DFT results

Within LDA, CuAlBr4 in C2/m is found to have a computed E_gap of 1.2 eV. When CuAlBr4 (P-42c) is measured, the optical gap is 4.39 eV (powder, diffuse reflectance onset).
Within rigid-ion Morse (force field), orthorhombic ordered Mg0.75Zn0.25O in Imm2, orthorhombic (+2% uniaxial strain along [100]) is found to have an elastic strain energy of 0.686 meV atom⁻¹ and a σ_uniaxial (tensile > 0) of 0.946 GPa.
Within PET-MAD-S 1.6 (machine-learned potential), rhombohedral Al5P3N2 in R3m, rhombohedral is found to have a single-crystal elastic constant C44 of 55.59 GPa.
tetragonal In2YAlN4 in I-42m, tetragonal was studied in PBE (remark: doubtful), where its directionally averaged hole effective mass (harmonic mean) equals 1.735 mₑ.
Ag2ZnO2 in P21/c (+2% biaxial strain in the (100) plane) was studied in PBE, where its elastic strain energy equals 3.827 meV atom⁻¹ and its direction-averaged in-plane stress σip (positive for tension) equals 2.072 GPa.
Within PET-MAD-S 1.6 (machine-learned potential), hexagonal Re in P6_3/mmc, hexagonal (remark: without LO-TO splitting) is found to have an ω_max(Γ) of 154 cm⁻¹.
rhombohedral LaYAl2O6 in R32, rhombohedral was studied in WC, where its computed lowest direct band-gap energy E_dir equals 4.534 eV.
Within GW (G0W0 from PBE), tetragonal ordered Sn0.125Ge0.125Si0.75 in P-42m, tetragonal is found to have a computed E_gap of 0.6 eV.
cubic Ni3ZnN in Pm-3m, cubic (on the lattice of Mn3ZnN) was studied in BLYP, where its frequency of the lowest Γ-point optical mode (negative values denote imaginary frequencies) equals 92.12 cm⁻¹.
Within PBE, tetragonal ordered Sr0.5Ca0.5Mo0.5W0.5O4 in I-4, tetragonal (+3% biaxial strain in the (001) plane) is found to have a lattice strain perpendicular to the (001) planes of -2.369 %.
cubic Lu2CoZrO6 in Fm-3m, cubic was studied in PBE, where its crystallographic density Dx equals 8.250 g/cm³.
Within PET-OMat-S (machine-learned potential), CdCu3O4 in P3m1 is found to have a frequency of the lowest Γ-point optical mode (negative values denote imaginary frequencies) of 24.99 cm⁻¹.
Within optB88-vdW, rock-salt GeS is found to have a G_VRH of 47.09 GPa, a Young's modulus E in the Hill approximation of 112.7 GPa, an E − E(Pnma) of 55.86 meV atom⁻¹, a ν_VRH of 0.197, a longitudinal sound speed in the polycrystalline material of 5.460 km/s and an isotropic aggregate VS of 3.355 km/s.
high quartz (SiO2) (-3% biaxial strain in the (0001) plane, other dimensions held) was studied in HSE06@PBE, where its computed E_gap equals 7.6 eV. Experimentally, unstrained SiO2 (phase not stated) has a band gap of 8.6 eV.
tetragonal InSc2N3 in I4/mmm, tetragonal was studied in PW91, where its compression modulus equals 184 GPa.
Within PBE, NaLiTa2O6 in R32 is found to have a cell volume per atom of 12 Å³ per atom.